Compound & Symmetry & Case & Theory & Result & experiment \\
\hline
trigonal WSi$_{35}$C$_{36}$ & P3m1, #156 & - & r2SCAN & bulk modulus B 225 GPa & - \\
monoclinic GeS$_2$ & P2$_1$/c, #14 & - & r²SCAN+rVV10 & D$_{calc}$ 3.13 g/cm3; signed distance to the hull of all other phases (positive above) 11 meV per atom; E$_{coh}$ 3.79 eV/atom & GeS2 (orthorhombic, Fdd2): density 3.01 g/cm³ (298 K); GeS2 (phase not stated): cohesive energy 3.63 eV per atom (heats of formation) \\
trigonal Y$_2$TiN$_3$ & P$\bar{3}$m1, #164 & - & r2SCAN & formation energy from the elements -1.83 eV/atom & - \\
wurtzite-stannite Cu$_2$CdGeS$_4$ & Pmn2$_1$, #31 & - & DD-RSH-CAM with spin-orbit coupling & calculated E$_g$^dir − E$_g$ (DD-RSH-CAM) 0.00 eV & - \\
monoclinic InIrO$_4$ & P2$_1$/c, #14 & neutral vacant O site & r2SCAN & total magnetic moment change ΔM upon vacancy formation 0.70 μB & - \\
tetragonal BaZnAsF & P4/nmm, #129 & - & HSE06 & cell volume per atom 21.6 Å3/atom & - \\
spinel ZnIn2O4 & Fd-3m & - & r2SCAN & ε$_{elec}$ from r2SCAN 4.22 & - \\
brookite TiO$_2$ & - & - & an optimally tuned hybrid & calculated energy band gap 4.00 eV & band gap 3.0 eV (brookite) \\
GeO2 & Ibam & - & r2SCAN & cell volume per atom 15.5 Å3/atom & GeO2 (P42/mnm): volume 9.26 Å³/atom (diffraction) \\
Bi7AlTi16O44 & P1 & - & r²SCANh & calculated band-gap energy (incl. SOC) 3.47 eV; D$_{calc}$ 5.98 g/cm3; signed distance to the hull of all other phases (positive above) 36 meV per atom & - \\
orthorhombic SrV$_3$O$_9$ & C222$_1$, #20 & - & HSE06 & calculated energy band gap 1.55 eV & - \\
Ca8Ge7AsO24 & P-1 & - & r²SCANh & total magnetic moment per atom 0.00 μ_B/atom & - \\
tetragonal Fe$_5$Pt$_4$ & I4/mmm, #139 & - & r2SCAN & formation energy from the elements -0.29 eV/atom & - \\
cubic perovskite ScRh$_3$B & - & (110) surface & r2SCAN & WF 4.23 eV & - \\
tetragonal ZnIn$_2$GeN$_4$ & I$\bar{4}$2m, #121 & - & the study of doping limits (r²SCAN+rVV10, against HSE06's band edges) & E$_{CBM}$ − E$_{pin}$ for n-type doping -1.30 eV; p-type doping limit relative to the valence band maximum 1.37 eV; lower of the two doping limits, each measured into the gap from its band edge -1.30 eV & - \\
monoclinic Sc$_4$O & P2/m, #10 & (100) surface & r2SCAN & WF 3.86 eV & - \\
cubic Co$_3$Be$_5$ & Im$\bar{3}$m, #229 & - & r2SCAN & bulk modulus B 196 GPa & - \\
orthorhombic ordered Zr$_{0.5}$Ti$_{0.5}$O$_2$ & P2$_1$2$_1$2, #18 & Zn interstitial & the study of a defect (r²SCAN, against HSE06's band edges, with one trapped carrier's self-interaction removed) & defect formation energy E$_f$ (E$_F$ at midgap, most favorable chemical potentials) -1.25 eV; interstitial E$_f$ at E$_F$ = E$_g$/2 (elemental chemical potential) -1.25 eV & - \\
tetragonal Ta$_2$Ru & I4/mmm, #139 & (001) surface & RPBE & RPBE E$_{ad}$(CO) -1.544 eV & - \\
orthorhombic Zr$_4$SiN$_2$H & Cmcm, #63 & - & r2SCAN & cell volume per atom 13.6 Å3/atom & - \\
triclinic FeGeSi$_{30}$ & P1, #1 & - & r2SCAN & cell volume per atom 20.0 Å3/atom & - \\
orthorhombic WCl$_2$ & Cmce, #64 & - & r2SCAN & cell volume per atom 26.9 Å3/atom & - \\
monoclinic N$_2$SeS$_2$O$_2$ & C2/c, #15 & - & r²SCAN+rVV10 & modulus of rigidity 6 GPa; elastic modulus 16 GPa & - \\
orthorhombic PbS & Cmcm, #63 & (010) surface & r²SCAN+rVV10 & γ$_{surf}$ 0.25 J m⁻² & - \\